Calculated properties

Task: estimate the PBEsol+D3(BJ) result for Rb2HOCl (100) [P2_1/m, no. 11] (t_film = 12.5 Å).
Answer: ionization potential (IP) 4.2 eV

Q: What does DFT (LDA) give for a nanosheet of Hf3ZrS2Se6 [Pm, no. 6] (2-layer slab)?
A: The ionization potential (IP) is 5.8 eV.

Task: estimate the HISS result for KMgSbCl6 (11-20) [P312, no. 149] (t_film = 6.7 Å).
Answer: ionization potential (IP) 8.4 eV

Q: What does DFT-PBEsol give for columbite TiO2 (110) (t_film = 3.5 Å)?
A: The ionization potential (IP) is 7.7 eV.
Experimentally, TiO2 (P42/mnm) has an ionisation energy of 7.67 eV (single crystal, (110) face, UPS work function plus XPS valence-band edge).

Q: What does HISS give for the (101) surface of Cd2GeSe4 [I-42m] (15.7 Å film)?
A: The ionization potential (IP) is 6.8 eV.

Q: What does DFT (LDA) give for the (010) surface of Sc2Se3 [P21/m] (5.7 Å film)?
A: The ionization potential (IP) is 5.7 eV.

Task: estimate the HISS result for a nanosheet of In2SeS [P6_3mc, no. 186] (1L nanosheet) (remark: doubtful).
Answer: ionization potential (IP) 7.1 eV

Q: What does DFT (LDA) give for a nanosheet of antimonselite (Sb2Se3) (2-layer slab)?
A: The ionization potential (IP) is 5.0 eV.
As measured, Sb2Se3 (orthorhombic, Pbnm setting, Pnma) has an ionisation energy of 5.13 eV ((100) face, XPS valence band edge and secondary electron cut-off).

Task: estimate the DFT (r2SCAN) result for InGa3N2Sb2 (010) [Cm, no. 8] (t_film = 3.8 Å).
Answer: ionization potential (IP) 5.3 eV

Task: estimate the mBEEF result for ScAlO3 perovskite (100) (t_film = 5.2 Å).
Answer: ionization potential (IP) 6.3 eV

Q: What does hybrid DFT (HSE06) give for a sheet of CoCl3 [R-3] (1 layer)?
A: The ionization potential (IP) is 8.3 eV.

Q: What does DFT-PBEsol give for Zr2TiO6 (001) [P4_2/mnm, no. 136] (t_film = 14.1 Å)?
A: The ionization potential (IP) is 4.7 eV.

Task: estimate the r2SCAN+rVV10 result for a nanosheet of TiSnS3Se (remark: doubtful).
Answer: ionization potential (IP) 6.3 eV

Task: estimate the DFT-PBEsol result for Pb3SSe2 (010) [P2_1/m, no. 11] (t_film = 4.3 Å).
Answer: ionization potential (IP) 4.8 eV

Q: What does DFT (r2SCAN) give for Cs2MoOF5 (100) [I4mm, no. 107] (t_film = 9.7 Å)?
A: The ionization potential (IP) is 4.9 eV.

Q: What does r2SCAN+D3(BJ)-ATM give for AlGeO3 (11-20) [P-31m, no. 162] (t_film = 7.3 Å)?
A: The ionization potential (IP) is 7.6 eV.

Task: estimate the HISS result for KAsF6 (11-20) [R-3m, no. 166] (t_film = 15.0 Å).
Answer: ionization potential (IP) 12.3 eV

Task: estimate the DFT-PBEsol result for AuSbS2 (010) [P-1, no. 2] (t_film = 11.6 Å).
Answer: ionization potential (IP) 5.2 eV

Q: What does DFT (r2SCAN) give for the (001) surface of NaIn2I3 [Immm] (14.3 Å film)?
A: The ionization potential (IP) is 5.2 eV.

Task: estimate the HLE16 result for the (001) surface of LiAlH4 [I41/a] (13.0 Å film).
Answer: ionization potential (IP) 7.9 eV

Task: estimate the HSE06+D3 result for a nanosheet of Re2SSe2Te [P-1, no. 2] (1L nanosheet).
Answer: ionization potential (IP) 5.6 eV

Task: estimate the HSEsol result for Ca2Hf3O8 (100) [C2/m, no. 12] (t_film = 5.2 Å).
Answer: ionization potential (IP) 5.1 eV

Task: estimate the DFT (r2SCAN) result for Rb2Te5 (001) [C2/m, no. 12] (t_film = 15.3 Å).
Answer: ionization potential (IP) 3.4 eV

Q: What does rev-vdW-DF2 give for CaMgS2 (001) [Cmcm, no. 63] (t_film = 16.4 Å)?
A: The ionization potential (IP) is 5.4 eV.